Simulation summary

Al1 Ga1 N3 Y1 in #44, at 4 GPa by DFT-PBEsol -> cell length a 3.058 Å, lattice parameter b 4.550 Å, unit cell dimension c 9.187 Å, D$_{calc}$ 5.915 g/cm³, average nearest-neighbour interatomic distance 2.072 Å, average Ga-site bond length (6 nearest neighbors) 2.190 Å
Al1 N6 Sc4 Y1 in #99, -2% biaxial strain in the (001) plane by DFT-PBEsol -> cell length a 3.125 Å, unit cell dimension c 13.68 Å, D$_{calc}$ 4.721 g/cm³, average nearest-neighbour interatomic distance 2.128 Å, shortest Sc–X distance (X in the first shell) 2.056 Å, d$_{max}$ from Sc to its first coordination shell 2.340 Å
ordered Sc$_{0.75}$In$_{0.25}$N in #12 by DFT-PBEsol -> cell length a 10.55 Å, lattice parameter b 3.203 Å, unit cell dimension c 5.525 Å, D$_{calc}$ 5.517 g/cm³, average nearest-neighbour interatomic distance 2.217 Å, β (conventional cell) 99.75 °
Nb1 O4 Ru1 in #65 by DFT-PBE -> cell length a 6.696 Å, lattice parameter b 6.735 Å, unit cell dimension c 3.048 Å, D$_{calc}$ 6.233 g/cm³, average nearest-neighbour interatomic distance 2.014 Å, shortest Nb–X distance (X in the first shell) 2.006 Å
O2 Pb1 Zn1 in #99, +1.2% uniaxial strain along [110] by rev-vdW-DF2 -> cell length a 4.030 Å, unit cell dimension c 4.033 Å, D$_{calc}$ 7.721 g/cm³, average nearest-neighbour interatomic distance 2.126 Å, shortest O–X distance (X in the first shell) 2.041 Å, d$_{max}$ from O to its first coordination shell 2.041 Å
ordered Sc$_{0.25}$In$_{0.5}$Al$_{0.25}$N in #99, +1.6% uniaxial strain along [110] by DFT-PBE -> cell length a 3.236 Å, unit cell dimension c 9.007 Å, D$_{calc}$ 6.299 g/cm³, average nearest-neighbour interatomic distance 2.122 Å, shortest Sc–X distance (X in the first shell) 2.058 Å, d$_{max}$ from Sc to its first coordination shell 2.389 Å
Ga1 In1 O6 Zn3 in #160 by DFT-r2SCAN -> cell length a 3.334 Å, unit cell dimension c 41.75 Å, D$_{calc}$ 5.910 g/cm³, average nearest-neighbour interatomic distance 1.986 Å
Cr1 In2 Ni1 O6 in #14 by PBE+U -> cell length a 5.221 Å, lattice parameter b 5.414 Å, unit cell dimension c 9.260 Å, β (conventional cell) 123.4 °
ordered CuS$_{0.5}$Se$_{0.5}$ in #156, -1.5% biaxial strain in the (0001) plane by DFT (LDA) -> cell length a 3.728 Å, unit cell dimension c 16.79 Å, D$_{calc}$ 5.870 g/cm³, average nearest-neighbour interatomic distance 2.234 Å, shortest Cu–X distance (X in the first shell) 2.184 Å, d$_{max}$ from Cu to its first coordination shell 2.330 Å
Ca4ZnO5 in I4/mmm by DFT-PBE -> cell length a 3.384 Å, unit cell dimension c 23.49 Å, D$_{calc}$ 3.774 g/cm³, average nearest-neighbour interatomic distance 2.274 Å, shortest Zn–X distance (X in the first shell) 2.182 Å, d$_{max}$ from Zn to its first coordination shell 2.393 Å
ordered Sn$_{0.1}$Ge$_{0.9}$ in #8 by DFT-PBE -> cell length a 13.73 Å, lattice parameter b 4.142 Å, unit cell dimension c 10.14 Å, D$_{calc}$ 5.112 g/cm³, average nearest-neighbour interatomic distance 2.511 Å, β (conventional cell) 119.5 °
ordered Sn$_{0.75}$Ge$_{0.25}$O$_2$ in #121, -1.2% biaxial strain in the (001) plane by DFT-PBEsol -> cell length a 4.893 Å, unit cell dimension c 10.77 Å, D$_{calc}$ 7.172 g/cm³, average nearest-neighbour interatomic distance 1.924 Å, shortest O–X distance (X in the first shell) 1.786 Å, d$_{max}$ from O to its first coordination shell 2.234 Å
Li4 Nb3 Ti1 in #229, -2% biaxial strain in the (111) plane by DFT-PBEsol -> cell length a 6.139 Å, D$_{calc}$ 5.090 g/cm³, average nearest-neighbour interatomic distance 2.637 Å, shortest Li–X distance (X in the first shell) 2.637 Å, d$_{max}$ from Li to its first coordination shell 2.721 Å, lattice strain perpendicular to the (111) planes 1.517 %
Ge1 Os1 in #198, -0.8% biaxial strain in the (111) plane by DFT-PBEsol -> cell length a 4.865 Å, D$_{calc}$ 15.17 g/cm³, average nearest-neighbour interatomic distance 2.435 Å, shortest Os–X distance (X in the first shell) 2.430 Å, d$_{max}$ from Os to its first coordination shell 2.483 Å, lattice strain perpendicular to the (111) planes 0.505 %
2H-tin disulfide in #164 by PBE+D3(BJ) -> cell length a 3.669 Å, unit cell dimension c 5.806 Å, D$_{calc}$ 4.484 g/cm³, average nearest-neighbour interatomic distance 2.583 Å, shortest Sn–X distance (X in the first shell) 2.583 Å, d$_{max}$ from Sn to its first coordination shell 2.583 Å [expt.: a = 3.648, c = 5.899 Å (hexagonal), density 4.5 g/cm³ (hexagonal)]
ScInAl2O6 in R3 by DFT-PBEsol -> cell length a 5.110 Å, unit cell dimension c 13.25 Å, D$_{calc}$ 5.148 g/cm³, average nearest-neighbour interatomic distance 1.925 Å
Te in C2/m by DFT-PBE -> cell length a 7.698 Å, D$_{calc}$ 6.467 g/cm³, β (conventional cell) 90.04 ° [expt.: Te (A8, P3121): density 6.23 g/cm³ (X-ray)]
ScBi2GaO6 in R-3, -1% biaxial strain in the (0001) plane by DFT-PBEsol -> cell length a 5.617 Å, unit cell dimension c 13.63 Å, D$_{calc}$ 8.406 g/cm³, average nearest-neighbour interatomic distance 2.072 Å, shortest O–X distance (X in the first shell) 1.981 Å, d$_{max}$ from O to its first coordination shell 2.086 Å
normal spinel magnesium gallate, at 3 GPa by DFT-PBEsol -> cell length a 8.320 Å, D$_{calc}$ 5.254 g/cm³, average nearest-neighbour interatomic distance 1.968 Å, shortest Mg–X distance (X in the first shell) 1.958 Å, d$_{max}$ from Mg to its first coordination shell 1.958 Å, ΔV/V$_0$ -1.621 % [expt.: MgGa2O4 (spinel, Fd-3m) at ambient pressure: a = 8.286 Å (single crystal), density 5.298 g/cm³ (X-ray density)]
Ni4AgCuSn2 in R3m by DFT-PBEsol -> cell length a 4.249 Å, unit cell dimension c 20.91 Å, D$_{calc}$ 9.807 g/cm³, average nearest-neighbour interatomic distance 2.535 Å
LiMnO$_2$ (lithium manganese(III) oxide) in #160 by DFT-PBE (remark: not the ground state) -> cell length a 2.961 Å, unit cell dimension c 15.29 Å, D$_{calc}$ 4.027 g/cm³, average nearest-neighbour interatomic distance 2.060 Å [expt.: LiMnO2 (orthorhombic, Pmmn): density 4.2 g/cm³]
Al2 Ga1 in #15, at 16 GPa by DFT-PBEsol -> cell length a 4.767 Å, lattice parameter b 8.176 Å, unit cell dimension c 4.713 Å, D$_{calc}$ 4.769 g/cm³, average nearest-neighbour interatomic distance 2.706 Å, shortest Al–X distance (X in the first shell) 2.706 Å
3C-gallium phosphide by DFT-PBE -> cell length a 5.501 Å, D$_{calc}$ 4.017 g/cm³, average nearest-neighbour interatomic distance 2.382 Å [expt.: a = 5.451 Å (zincblende, 298 K), density 4.13 g/cm³ (zincblende, 300 K)]
Si$_2$N$_2$O (disilicon dinitride oxide) in #36, -3% biaxial strain in the (001) plane by DFT (LDA) -> cell length a 8.599 Å, lattice parameter b 5.320 Å, unit cell dimension c 4.857 Å, D$_{calc}$ 2.995 g/cm³, average nearest-neighbour interatomic distance 1.650 Å, shortest N–X distance (X in the first shell) 1.707 Å [expt.: Si2N2O (Cmc21): a = 8.843, b = 5.473, c = 4.835 Å (on the paper's own axes); unstrained Si2N2O (sinoite, Cmc21): density 2.84 g/cm³ (calculated from X-ray cell)]
Li1 O5 V2 in #31 by PBE+U -> cell length a 3.562 Å, lattice parameter b 4.944 Å, unit cell dimension c 11.61 Å
ordered Mg$_{0.5}$Cd$_{0.25}$Zn$_{0.25}$O in #99, +1.6% uniaxial strain along [110] by DFT-PBEsol -> cell length a 3.125 Å, unit cell dimension c 8.732 Å, D$_{calc}$ 5.657 g/cm³, average nearest-neighbour interatomic distance 2.088 Å, shortest O–X distance (X in the first shell) 2.028 Å, d$_{max}$ from O to its first coordination shell 2.364 Å
GeSnC2 in R3m by DFT-PBE -> cell length a 3.424 Å, unit cell dimension c 17.54 Å, D$_{calc}$ 6.025 g/cm³, average nearest-neighbour interatomic distance 1.842 Å, shortest Ge–X distance (X in the first shell) 2.100 Å, d$_{max}$ from Ge to its first coordination shell 2.100 Å
C1 N2 Nb2 Ta1 in #8 by DFT-PBE -> cell length a 7.734 Å, lattice parameter b 2.989 Å, unit cell dimension c 5.924 Å, D$_{calc}$ 10.12 g/cm³, average nearest-neighbour interatomic distance 2.236 Å, β (conventional cell) 102.9 °
ScTaO$_4$ (scandium tantalate) in #36, +3% biaxial strain in the (001) plane by DFT-PBEsol -> cell length a 3.830 Å, lattice parameter b 16.15 Å, unit cell dimension c 5.112 Å, D$_{calc}$ 6.089 g/cm³, average nearest-neighbour interatomic distance 1.969 Å, shortest Sc–X distance (X in the first shell) 2.063 Å
HfTe$_2$ (hafnium ditelluride) in #164, +3.6% biaxial strain in the (0001) plane by PBE+D3(BJ) -> cell length a 4.023 Å, unit cell dimension c 6.449 Å, D$_{calc}$ 7.967 g/cm³, average nearest-neighbour interatomic distance 2.895 Å, shortest Hf–X distance (X in the first shell) 2.895 Å, d$_{max}$ from Hf to its first coordination shell 2.895 Å [expt.: unstrained HfTe2 (P-3m1): a = 3.951, c = 6.658 Å]
Fe1 Ni1 Pd1 Pt1 in #47, +1.5% biaxial strain in the (010) plane by DFT-PBEsol -> cell length a 3.674 Å, lattice parameter b 3.721 Å, unit cell dimension c 3.864 Å, D$_{calc}$ 13.08 g/cm³, average nearest-neighbour interatomic distance 2.615 Å, shortest Fe–X distance (X in the first shell) 2.615 Å
Ba2 Hf1 O4 in #139 by DFT-PBEsol -> cell length a 4.144 Å, unit cell dimension c 13.44 Å, D$_{calc}$ 7.441 g/cm³, average nearest-neighbour interatomic distance 2.243 Å, shortest O–X distance (X in the first shell) 2.072 Å, d$_{max}$ from O to its first coordination shell 2.093 Å